First-principles data

PBE+D3(BJ) run on Al (Fm-3m, #225), neutral O(i) center, 27-atom supercell (remark: doubtful) finished: density of states within about 0.4 eV of the Fermi level = 0.379 states/eV per atom
DFT-PBEsol run on MoTe2, sheet finished: lattice constant a = 3.359 Å, lattice constant b = 6.318 Å, height between the outermost atoms = 4.101 Å
PBE+D3(BJ) run on SnGeO4 (P-421m), (100) surface, 9.3 Å film finished: ionization potential = 7.95 eV
r2SCAN+D3(BJ) run on tetradymite-type Bi2Se2Te finished: volume = 30.8 Å³ per atom [experiment: volume 29.43 Å³/atom (diffraction)]
revPBE run on Cs2LiVS4 (Fddd, #70), (100) facet, 4.4 Å thick film (remark: doubtful: it includes the strain energy of another functional's geometry) finished: surface energy = 0.71 J/m²
PET-OMat-S (machine-learned potential) run on GaAl2As3 (I-4m2, #119) finished: energy of formation = -0.43 eV per atom
DFT-PBE run on RhCo (P-6m2, #187), (11-20) facet, 3.9 Å thick film finished: density of states within about 0.2 eV of the Fermi level = 1.368 states/eV per atom, spin polarisation near the Fermi level = -13.91 %, largest spin moment on one atom = 2.067 μB
DFT-PBE run on NaLaOSe (R3m, #160), neutral Cu(i) center, 28 atoms per supercell, pure elements as reference finished: defect formation energy = 2.22 eV
DFT-PBE run on HfWO4 (Pmn21, #31), (100) facet, 4.5 Å thick film finished: electron affinity = 2.71 eV
DFT (LDA) run on TiMo5 (P4/mmm, #123), (101) facet, 6.0 Å thick film finished: density of states within about 0.2 eV of the Fermi level = 1.139 states/eV per atom
DFT-PBE run on MgScGe2 (Amm2), Na substituting for Sc, 25% Na finished: density of states within about 0.4 eV of the Fermi level = 0.415 states/eV per atom
DFT-PBEsol run on AlGaAs2 (P3m1, #156), (11-20) facet, 16.0 Å thick film finished: electron affinity = 4.07 eV
DFT-PBEsol run on Pb4SnSe5 (I4/mmm, #139) finished: volume = 28.0 Å³ per atom
DFT-PBEsol run on PbHCl (P63/mmc, #194) finished: volume = 19.0 Å³ per atom
DFT-PBEsol run on MgZnO2 (Pmmn, #59), (010) facet, 6.4 Å thick film finished: calculated band gap = 2.18 eV [experiment: Mg0.5Zn0.5O (alloy): band gap 4.5 eV (film, metastable solid solution)]
DFT-PBE run on TaNbP4 (Cm), (010) surface, 9.9 Å film finished: surface energy = 1.86 J/m²
PBE+D4 run on delta-GaSe, atomically thin sheet, 2 monolayers finished: cleavage energy = 0.35 J/m²
SevenNet-l3i5 (machine-learned potential) run on SrHBr (P4/nmm, #129), neutral Br(i) center, 24 atoms per supercell, pure elements as reference (remark: doubtful: a label or description may not fit the structure that was computed) finished: defect formation energy = 0.01 eV
DFT-PBEsol run on Li2TaSbO6 (R3, #146), Hf(Ta) center, 1 of 4 replaced finished: net spin moment of the cell = 0.997 μB, largest spin moment on one atom = 0.075 μB
DFT-PBEsol run on GeCrTe3, Fe(Cr) center in a sheet, 1 of 6 replaced finished: net spin moment of the cell = 16 μB, largest spin moment on one atom = 3.335 μB
PET-OMat-S (machine-learned potential) run on BaSrCl4 (P4/mmm, #123), (101) facet, 4.1 Å thick film finished: surface energy = 0.18 J/m²
DFT-PBEsol run on Al2NP (R-3m, #166) finished: energy of formation = -0.53 eV per atom
DFT-PBEsol run on Ga2Al2P3As (Pm, #6) finished: lattice constant a = 6.745 Å, lattice constant b = 3.895 Å, lattice constant c = 12.91 Å
rSCAN run on HfTiSi2 (Pmn21, #31), (100) facet, 3.7 Å thick film (remark: doubtful: it includes the strain energy of another functional's geometry) finished: surface energy = 2.02 J/m²